First-principles data

1. InB3N4 (Pm): PET-OMat-S (machine-learned potential) cell volume per atom 8.9 Å³ per atom
2. In2AlGaP2As2 (Pm): RPBE cell volume per atom 25.6 Å³ per atom
3. SnSi2 (I-4m2): r²SCAN cell volume per atom 24.6 Å³ per atom
4. TiSiCO6 (P2): SevenNet-l3i5 (machine-learned potential) cell volume per atom 13.5 Å³ per atom
5. AlLuO3 (R3c): GGA-PBE cell volume per atom 10.3 Å³ per atom
6. TiSiN2O (Cm): GGA-PBE cell volume per atom 13.3 Å³ per atom
7. Sc2O3 (C2/m): MACE-MPA-0 (machine-learned potential) cell volume per atom 12.4 Å³ per atom [lab value: Sc2O3 (Ia-3): volume = 11.96 Å³/atom (diffraction)]
8. Fe4Li4S4Te3Se (P3m1): SevenNet-0 (machine-learned potential) cell volume per atom 20.8 Å³ per atom
9. YSc2N3 (Cmcm): PET-MAD-S 1.6 (machine-learned potential) cell volume per atom 14.6 Å³ per atom
10. TiSrO3 (P4mm): MACE-MPA-0 (machine-learned potential) cell volume per atom 12.3 Å³ per atom [lab value: TiSrO3 (Pm-3m): volume = 11.91 Å³/atom (diffraction)]
11. BiSb3SeTe5 (Cm): MACE-MPA-0+D3(BJ) (machine-learned potential) cell volume per atom 31.4 Å³ per atom
12. B1 NaCl: GGA-PBE cell volume per atom 22.9 Å³ per atom [lab value: volume = 22.43 Å³/atom (298 K, diffraction)]
13. HgCdSTe (R3m): GGA-PBE cell volume per atom 31.1 Å³ per atom
14. cubic Ag2O (Pn-3m): GGA-PBEsol cell volume per atom 17.4 Å³ per atom [lab value: volume = 17.50 Å³/atom (diffraction)]
15. Ga4P2NAs (Pm): GGA-PBE cell volume per atom 18.9 Å³ per atom
16. ZrNiGe2 (Pmn21): GGA-PBE cell volume per atom 16.5 Å³ per atom
17. Bi3Sr2K5 (I4/mmm): GGA-PBEsol cell volume per atom 42.8 Å³ per atom
18. w-BN (P6_3mc): GGA-PBE cell volume per atom 6.0 Å³ per atom [lab value: BN (F-43m): volume = 5.91 Å³/atom (diffraction)]
19. Al6Ni (R-3m): PET-OMat-S (machine-learned potential) cell volume per atom 15.3 Å³ per atom
20. Sn2GeC (P-4m2): r²SCAN cell volume per atom 21.9 Å³ per atom
21. W3MoS7Te (Cm): PET-OMAD-S+D3(BJ) (machine-learned potential) cell volume per atom 17.4 Å³ per atom
22. Cd3F2Br4 (I4/mmm): GGA-PBE cell volume per atom 31.3 Å³ per atom
23. InAl3PAs2Sb (Pmm2): GGA-PBE cell volume per atom 25.8 Å³ per atom
24. Nb2ScLaO8 (Cm): optB88-vdW cell volume per atom 13.5 Å³ per atom
25. GaB3Sb4 (P-43m): MS2 cell volume per atom 20.2 Å³ per atom
26. Al2Ga3P5 (Cm): LDA cell volume per atom 19.8 Å³ per atom
27. Pb6S5Se (C2/m): PET-OMat-S (machine-learned potential) cell volume per atom 27.6 Å³ per atom
28. Ni4PtRuSi6 (I-42m): PET-OMat-S (machine-learned potential) cell volume per atom 13.7 Å³ per atom
29. Al3Sc3Y2N8 (Pmm2): GGA-PBE cell volume per atom 11.4 Å³ per atom
30. defect stannite In2ZnSe4 (I-42m): GGA-PBE cell volume per atom 28.3 Å³ per atom [lab value: In2ZnSe4 (I-4): volume = 26.60 Å³/atom (diffraction)]
31. Li18Si5Ge3 (P3m1): GGA-PBE cell volume per atom 15.4 Å³ per atom
32. ZrHf3N4 (C2/m): r²SCAN cell volume per atom 11.6 Å³ per atom